Calculated properties

At the DFT-r2SCAN level, Y2TaReB8 (Pmc21) shows a volume of 10.6 Å³/atom.

At the DFT-r2SCAN level, tetragonal Y$_{2}$VO$_{4}$(PO$_{4}$) (#119) shows a volume of 12.7 Å³/atom.

According to DFT-r2SCAN, CaGa2O4 (P2/m) has a volume of 11.8 Å³/atom. Experimentally, CaGa2O4 (P21/c) has a volume of 13.29 Å³/atom (diffraction).

At the r²SCAN+rVV10 level, monoclinic ordered In$_{2}$Te$_{3.5}$Se$_{1.5}$ (#6) shows a volume of 32.6 Å³/atom.